DFT results

## iron dichloride (space group R3̄m)
rev-vdW-DF2 results
volume per atom: 20.4 Å³/atom
experimental value: volume 21.91 Å³/atom (diffraction)

## thulium (space group P6₃/mmc)
WC results
theoretical E_g: 0.00 eV
experimental value: band gap 0 eV (a metal, no gap)

## Na₂SnWO₆ (space group R3̄), +1.5% biaxial strain in the (0001) plane
PET-OMAD-S (machine-learned potential) results
E_strain: 4.382 meV per atom
half-trace of the in-plane stress tensor (compression negative): 3.861 GPa

## Li7NbAs4 (space group C2/c)
PET-OMat-S+D3(BJ) (machine-learned potential) results
Voigt–Reuss–Hill shear modulus: 26.25 GPa
E_VRH: 65.63 GPa
Hill-averaged Poisson ratio: 0.250
longitudinal wave speed c_L in a polycrystal: 4.748 km s⁻¹
transverse acoustic velocity v_T in polycrystalline form: 2.741 km s⁻¹
Debye temperature derived from elastic moduli: 349.1 K

## wurtzite BeS (space group P63mc)
DFT (PBE) results
volume per atom: 14.6 Å³/atom

## Ba₃SnTi₂O₉ (space group P4/mmm), at 4 GPa
rigid-ion Morse (force field) results
volume per atom: 12.9 Å³/atom

## thiospinel iron diindium tetrasulfide
PET-OMat-S (machine-learned potential) results
longitudinal wave speed c_L in a polycrystal: 4.903 km s⁻¹
transverse acoustic velocity v_T in polycrystalline form: 2.573 km s⁻¹
Debye temperature derived from elastic moduli: 307.1 K

## ZrTiS4 (space group P-3m1), +3% biaxial strain in the (0001) plane
DFT (LDA) results
volume per atom: 20.2 Å³/atom